Simulation summary

SevenNet-0 (machine-learned potential) gives Sr2MnO4 (I4/mmm) a volume of 13 Å³/atom. Experiment gives Sr2MnO4 (I4/mmm) a volume of 12.80 Å³/atom (diffraction).
PET-OMAD-S (machine-learned potential) predicts that wurtzite AlN (P6₃mc) (+0.8% uniaxial strain along [11-20]) has a volume of 11 Å³/atom. Experimentally, unstrained AlN (P63mc) has a volume of 10.43 Å³/atom (diffraction).